First-principles data

Crystal	Symmetry	Case	Theory	Remark	V/N [Å³/atom]	expt.
C3H6CrN2O6	P21/m	at 2 GPa	rVV10	-	9.4	-
PdPt4	C2/m	at 8 GPa	PET-OMat-S (machine-learned potential)	-	15.0	-
SrCaLa2Ag2Se6	Pm	-	HSE06	-	27.2	-
CGeSi₈	R3m, no. 160	-	r2SCAN	-	18.4	-
Al₃GaIn₃P₇	R3m, no. 160	-	r2SCAN	-	22.6	-
NbO (niobium(II) oxide)	Pm-3m, no. 221	ε_[111] = +0.75%, uniaxial	r2SCAN	-	12.5	unstrained NbO (Pm-3m): volume = 12.44 Å³/atom (diffraction)
Nb₃O₁₀V	P1, no. 1	biaxially strained by -0.8% in the (001) plane	PBEsol	-	11.4	-
AlNaSe₄Zn₂	Aem2, no. 39	-	PET-OMAD-S (machine-learned potential)	-	24.4	-
FeNi₄Pt₄	I4/mmm, no. 139	ε_[100] = -0.8%, uniaxial	EAM (force field)	-	12.4	-
CaZrO3	I4/mcm	-	rigid-ion Morse (force field)	-	13.4	CaZrO3 (Pm-3m): volume = 12.99 Å³/atom (diffraction)
C₂GaNiV₄	P-6m2, no. 187	-	rSCAN	-	11.2	-
AlCrF₆	Fm-3m, no. 225	-	PBEsol	-	12.8	-
gamma titanium monoaluminide	-	ε_[001] = +0.5%, uniaxial	PBEsol	-	15.8	-
As₂GeTe₄	R-3m, no. 166	R-3m-type order, 20% pairs of dissimilar atoms	r2SCAN+rVV10	-	28.0	-
CdTe₂Zn	Pm, no. 6	-	r2SCAN	-	31.8	-
SnO₂ (stannic oxide)	P6₃/mmc, no. 194	-	r2SCAN	-	28.8	SnO2 (P42/mnm): volume = 11.92 Å³/atom (diffraction)
KS₂ScSe₂Si	P2₁, no. 4	-	PBEsol	-	24.1	-
HfN₅Sc₅	C2/m, no. 12	at 9 GPa	HSE06	-	11.9	-
Cd3Zn5Te8	R3m	at 4.5 GPa	bond-order (force field)	-	27.4	-
Fe₂GeMn₂Sc₄Si₃	Pm, no. 6	biaxially strained by +1.5% in the (010) plane	PBEsol	-	14.9	-
LiO₄RbW	P31c, no. 159	-	r2SCAN	-	18.2	-
TiAlO3	R-3	+0.5% biaxial strain in the (0001) plane	PBEsol	-	9.6	-
Zn3Pb5S8	Pm	-	r2SCAN	-	26.7	-
CuCoSe2	P-4m2	-	r2SCAN+rVV10	not the ground state; doubtful	19.5	-